Simulation summary

r²SCAN predicts that the (110) surface of V [Im-3m] (8.4 Å film) has an electronic DOS in a window of about ±0.2 eV centered on the Fermi energy of 1.464 states/eV per atom. PBE0@PBE gives the (010) surface plane of ordered ZnS$_{0.5}$Se$_{0.5}$ [Pmc2$_{1}$, No. 26] (13.7 Å film) an ionization potential of 6.81 eV. LDA gives a 2D sheet of WTiNaO$_{4}$ [P3m1, No. 156] (1 layer) (remark: doubtful) a work function Φ of 6.93 eV. LDA gives the neutral N interstitial in manganese selenide [R-3m, No. 166] (28-atom cell) (remark: doubtful: the moment doesn't fit the electron count, so bands are partly filled on this k-mesh) a total spin moment m$_{s}$ of the cell of 0.852 Bohr magnetons and a maximum spin magnetic moment on a single atom of 4.388 Bohr magnetons. r²SCAN predicts that N replacing S (next to 1 Mo and 2 Re) in ReMoS$_{2}$Te$_{2}$ [Imm2, No. 44] (12.5% N) has a cell length a of 7.014 Å, a unit-cell parameter b of 7.313 Å, a lattice parameter c of 10.29 Å, an avg. dopant–NN distance (3 neighbors) of 1.996 Å and a relative change in volume per atom of -0.794 %. rigid-ion Morse (force field) gives SnTiSrBaO$_{6}$ [I-4, No. 82] (remark: doubtful) a Voigt–Reuss–Hill shear modulus of 90.53 GPa, an aggregate Young's modulus Y (VRH) of 228.4 GPa, an ω$_{max}$(Γ) of the simulation cell of 832.4 cm-1, a ν$_{VRH}$ of 0.262, a longitudinal acoustic velocity (polycrystalline average) of 6.732 km/s and a polycrystalline transverse sound velocity of 3.825 km/s. LDA predicts that beta-GaSe [P63/mmc] has a calculated direct band gap of 0.610 eV. Experimentally, it has a smallest direct gap of 1.97 eV (powder, diffuse reflectance). PBE predicts that ordered Al$_{0.5}$Ga$_{0.5}$N [R-3m, No. 166] has a cell length a of 2.951 Å and a lattice parameter c of 14.46 Å. PBEsol gives a neutral vacant S site in ZnHgSSe [R3m, No. 160] (28-atom cell) a calculated largest E$_{g}$ near the Fermi energy of 0.314 eV and a calculated ε(lowest unoccupied) − ε(highest occupied) of 0.314 eV. LDA gives a 2D sheet of ScSbSe$_{2}$Te [R3m, No. 160] (1 layer) (remark: doubtful) an ionization potential of 4.74 eV. r²SCAN predicts that Pb$_{6}$SiO$_{8}$ [P6$_{3}$mc, No. 186] has a calculated largest E$_{g}$ near the Fermi energy of 2.739 eV and a calculated ε(lowest unoccupied) − ε(highest occupied) of 2.739 eV. PBEsol gives Zn$_{3}$S$_{2}$Se [Cm, No. 8] a formation enthalpy of -0.77 eV atom⁻¹. r²SCAN gives As replacing N in RuTaN [P4/nmm, No. 129] (1 in 8) an electronic DOS in a window of about ±0.4 eV centered on the Fermi energy of 0.523 states/eV per atom. PBEsol gives Mg replacing Mn in MnHf$_{2}$ [Fd-3m, No. 227] (1 in 8) a cell length a of 11.98 Å, an avg. dopant–NN distance (12 neighbors) of 2.922 Å and a relative change in volume per atom of 3.094 %. HSE06+D3(BJ) predicts that ordered Cd$_{0.5}$Zn$_{0.5}$S [P3m1, No. 156] has a calculated band gap of 2.59 eV. vdW-DF-cx predicts that a neutral vacant O site (next to 4 Zn) in Zn$_{2}$MgO$_{3}$ [I-4m2, No. 119] (30-atom cell, from the pure elements) has a formation energy E$_{f}$ of 4.39 eV.